First-principles data

Q: What does rev-vdW-DF2 give for K2SnAs2S6 (P-3)?
A: The mean atomic volume is 26 A^3/atom.
Experimentally, K2SnAs2S6 (P-3) has a volume of 25.59 Å³/atom (293 K, diffraction).

Task: estimate the DFT (r2SCAN) result for KFeSe2 (I-4m2).
Answer: mean atomic volume 26 A^3/atom

Task: estimate the rev-vdW-DF2 result for Th2RuI2 (P-3m1).
Answer: mean atomic volume 33 A^3/atom

Q: What does DFT (r2SCAN) give for Ta2WCN2 (Amm2)?
A: The mean atomic volume is 11 A^3/atom.

Task: estimate the DFT (r2SCAN) result for LaAgOF2 (Pnma).
Answer: mean atomic volume 17 A^3/atom

Task: estimate the DFT (r2SCAN) result for PbPtO3 (Pnma).
Answer: mean atomic volume 14 A^3/atom

Task: estimate the DFT (r2SCAN) result for Ti2Al6SiC (R-3m).
Answer: mean atomic volume 15 A^3/atom

Task: estimate the r²SCAN+rVV10 result for Be3As2 (Pn-3m).
Answer: mean atomic volume 15 A^3/atom

Task: estimate the vdW-DF3-opt2 result for Li(NH3)NO3 (P1).
Answer: mean atomic volume 9 A^3/atom

Task: estimate the r²SCAN+rVV10 result for 1T-PtS2.
Answer: mean atomic volume 19 A^3/atom
Experiment gives it a volume of 18.26 Å³/atom (diffraction).

Q: What does r²SCAN+rVV10 give for RbHSe (R3m)?
A: The mean atomic volume is 28 A^3/atom.

Task: estimate the DFT (r2SCAN) result for Nb6AuPb (Pm-3).
Answer: mean atomic volume 18 A^3/atom

Q: What does DFT (r2SCAN) give for Ba5Zn44P10 (Cmmm)?
A: The mean atomic volume is 17 A^3/atom.

Q: What does r²SCAN+rVV10 give for beta-Na3SbS4?
A: The mean atomic volume is 22 A^3/atom.
When Na3SbS4 (P-421c) is measured, the volume is 23.39 Å³/atom (diffraction).

Q: What does DFT (r2SCAN) give for HfCuGeAs (P4/nmm)?
A: The mean atomic volume is 16 A^3/atom.

Q: What does DFT (r2SCAN) give for HfHF3 (R-3m)?
A: The mean atomic volume is 11 A^3/atom.

Q: What does DFT (r2SCAN) give for HoZrSb (I4/mmm)?
A: The mean atomic volume is 25 A^3/atom.

Q: What does r²SCAN+rVV10 give for Cs2TiCl6 (Fm-3m)?
A: The mean atomic volume is 29 A^3/atom.
Experiment gives it a volume of 29.64 Å³/atom (diffraction).

Task: estimate the DFT (r2SCAN) result for Pd3InSnS2 (R-3m).
Answer: mean atomic volume 19 A^3/atom

Task: estimate the DFT (r2SCAN) result for Be2ZrF8 (I-4m2).
Answer: mean atomic volume 11 A^3/atom

Q: What does DFT (r2SCAN) give for CaMgGe (P4/nmm)?
A: The mean atomic volume is 24 A^3/atom.

Task: estimate the hybrid DFT (HSE06) result for CaSc2O4 (Fd-3m).
Answer: mean atomic volume 13 A^3/atom
Measurements on CaSc2O4 (Pnma) find a volume of 12.20 Å³/atom (diffraction).

Task: estimate the r²SCAN+rVV10 result for Hg3SnF6 (R-3).
Answer: mean atomic volume 17 A^3/atom

Task: estimate the r²SCAN+D4 result for (NO)(BrF6) (R3).
Answer: mean atomic volume 15 A^3/atom